Calculated properties

Crystal; Symmetry; Case; Theory; net magnetic moment μ [μ_B/atom]; experiment
Mn₂SrBaO₆; P-6m2; spins ferromagnetic; HSE06; 0.60; -
Pb3V4O13; R3m; -; r2SCAN; 0.00; -
Ni₂Co₂Fe; I4/mmm; -; PBE; 1.43; -
Fe₄CdB₄Pb; Cmmm; at 16 GPa; r2SCAN; 0.56; -
MnLaBaO₄; Aem2; -; PBE+U; 0.57; -
VMgB₃O₇; Cmme; -; PBE+U; 0.00; -
Sn₂Ni₃Mn₃; Amm2; +2.4% biaxial strain in the (001) plane, other dimensions held; PBEsol; 0.99; unstrained Ni1.5Mn1.5Sn (alloy, Fm-3m): saturation moment per atom = 1 μB (3 K, SQUID M(H) extrapolated from 7 T to zero field)
FeVBr₆; -; freestanding sheet; r2SCAN; 0.38; -
MnLaSi; P4/nmm; spins alternating (100) planes; LDA; 0.00; MnLaSi (PbFCl type, P4/nmm): saturation moment per atom = 0.08 μB
ZrV2SSe5; P3m1; -; PBE+D3(BJ); 0.22; -
Co; Fm-3m; -; r2SCAN; 1.86; saturation moment per atom = 1.7 μB (fcc, bulk phase value)
Co₄NbTi; F-43m; +1.5% biaxial strain in the (001) plane; PBE; 0.26; -
CuCd₃O₄; C2/m; -; HSE06; 0.12; -
PtCo₂Fe₂; R3m; -; AM05; 1.83; -
NiPt₃Fe₂; P2/m; -; PBEsol; 1.30; -
LiMnGaF6; P321; -; PBE+U; 0.56; -